Simulation summary

1. Fe2Co3Ga [P-3m1], (10-14) surface: BEEF-vdW, on RPBE's structures ΔE_ads of H* (DFT, BEEF-vdW) -0.53 eV, ΔE_ads of Cl* (DFT, BEEF-vdW) -1.65 eV, BEEF-vdW adsorption energy of H relative to that of Cl 1.12 eV
2. sodalite-type Cd₄Al₆O₁₂Te: r2SCAN shear modulus μ 34 GPa, modulus of elasticity 92 GPa
3. TiSe₂ [Fd-3m, cubic], (100) slab: PET-MAD, on structures that it relaxed and DFT didn't (remark: on (100), nearest to Se) energy barrier for dissociating gaseous H₂ on the surface from a machine learning force field (MLFF), with structures optimised by the same model 0.49 eV, machine-learned force field (MLFF) energy of side-by-side H₂ dissociation products at MLFF-optimized geometries 0.03 eV
4. Cu₂SBr [I-42d, tetragonal], (112) slab: r²SCAN+rVV10 surface energy 0.5 J m⁻²
5. Fe7Pt [Im-3m], (211) surface: r2SCAN surface energy 2.5 J m⁻²
6. CdInPS [R3m, rhombohedral], Cr atom occupying an In lattice site (Cr(In)): the study of a defect (r²SCAN+rVV10, along one configuration coordinate) defect emission linewidth (FWHM) at T = 300 K 0.30 eV, Huang-Rhys factor of the defect 8.8
7. Ca(AsF₆)₂ [P-4m2, tetragonal], (001) slab: band alignment in G0W0 (on r²SCAN's bands) E_vac − E_VBM at the G0W0 level 13.94 eV, E_vac − E_CBM (G_0W_0) 2.77 eV
8. cementite-type Pd₃P: r2SCAN shear modulus μ 36 GPa, modulus of elasticity 101 GPa
9. Mo3Zn2N [P4132]: r²SCAN+rVV10 mass per unit volume 9.33 g/cm³, ΔE vs. competing phases 36 meV per atom, cohesive energy of the solid 4.59 eV per atom, total DOS at the Fermi energy 0.53 per eV per atom
10. NiHf₁₅O₃₂ [P1, triclinic], (1-21) slab, spin polarisation off: r2SCAN (remark: may be polar) surface energy 1.5 J m⁻²
11. LiSrSb [Pnma, orthorhombic], (013) slab: r2SCAN surface energy 0.7 J m⁻²
12. 3R-NbS₂: r²SCAN+D4 total magnetic moment per atom 0.0 μ_B/atom
13. Nb12WO33 [C2], Cr on Nb's site: the study of a defect (r²SCAN, along one configuration coordinate) defect emission linewidth (FWHM) at T = 300 K 0.69 eV, Huang-Rhys factor of the defect 15.2
14. Y₅Ge₂Sb₂ [Cmce, orthorhombic]: r2SCAN average volume per atom 27 Å³/atom
15. MgCdSi₂As₄ [I-4, tetragonal]: HSEsol average volume per atom 23 Å³/atom
16. Fe3NiP2 [Pmc21]: r2SCAN bulk modulus 215 GPa
17. LiAg₇Cd₄Si₄S₁₆ [P1, triclinic]: r²SCANh formation energy from the elements -0.7 eV per atom
18. chalcopyrite LiAlTe₂, elements: metals: r2SCAN formation energy of the most stable exchange antisite pair 1.35 eV
19. YIrO₄ [P2/c, monoclinic]: r2SCAN average volume per atom 12 Å³/atom
20. Cu₁₉Ge [P4/mmm, tetragonal]: r2SCAN formation energy from the elements 0.0 eV per atom
21. Nd2MnGaO6 [P21/c]: r2SCAN (remark: 4f moments left out; the magnetic order is undecided) maximum local magnetic moment 3.28 μB, magnetization 0.40 T, energy change from FM to the most stable non-FM ordering -1 meV per magnetic atom; vs experimental value: Nd2MnGaO6 (alloy, Pnma): ordered moment = 2.8 μB (for Mn, 5 K, neutron powder diffraction), saturation moment per atom = 0.608 μB (5 K, magnetometry in a 5 T field)
22. Rb2Te2 [Pbam]: r²SCAN+rVV10 formation energy from the elements -1.0 eV per atom
23. Na₂CuIn₂ [R-3m, rhombohedral]: r2SCAN shear modulus μ 18 GPa, modulus of elasticity 45 GPa
24. anti-Ruddlesden–Popper Ca₄Bi₂O: r2SCAN mass per unit volume 5.33 g/cm³, ΔE vs. competing phases -59 meV per atom, cohesive energy of the solid 3.98 eV per atom
25. AlI3Cl6 [C2/c]: r²SCAN+rVV10 bulk modulus 11 GPa
26. chalcopyrite In₀.₅Al₀.₅As, (110) slab: r2SCAN surface energy 0.7 J m⁻²
27. ordered Hg₀.₅Zn₀.₅Te [P-4m2, tetragonal]: r2SCAN mass per unit volume 6.80 g/cm³, ΔE vs. competing phases 13 meV per atom, cohesive energy of the solid 1.99 eV per atom
28. Hf₄ZnIn₁₀Al [P4mm, tetragonal]: r²SCAN+rVV10 elongation of the equilibrium crystal shape 1, flatness of the equilibrium crystal habit 1.08, weighted surface energy of the Wulff shape 1.19 J m⁻², ΔEf (5 nm particle) 0.000 eV per atom, degree of sphericity of the equilibrium crystal habit 0.93, area fraction of {001} facets in the Wulff shape 12 %
29. ordered VSe₀.₉₃₇₅S₀.₀₆₂₅ [Fmm2, orthorhombic]: r2SCAN maximum local magnetic moment 2.38 μB, magnetization 0.00 T, energy change from FM to the most stable non-FM ordering -241 meV per magnetic atom
30. Sr₂Fe₂O₅ [Fmmm, orthorhombic]: HSE06 calculated direct gap Eg^dir 3.32 eV, mass per unit volume 4.97 g/cm³, ΔE vs. competing phases 26 meV per atom; vs experimental value: Sr2Fe2O5 (Ima2): band gap = 2.0 eV (film, optical transmission edge)
31. Ag₂GeSe₂S [Cmc2₁, orthorhombic]: r2SCAN average volume per atom 24 Å³/atom
32. monoclinic Li₂SnO₃, neutral O vacancy (V(O)), O-rich growth conditions: HSE06 formation energy 4.1 eV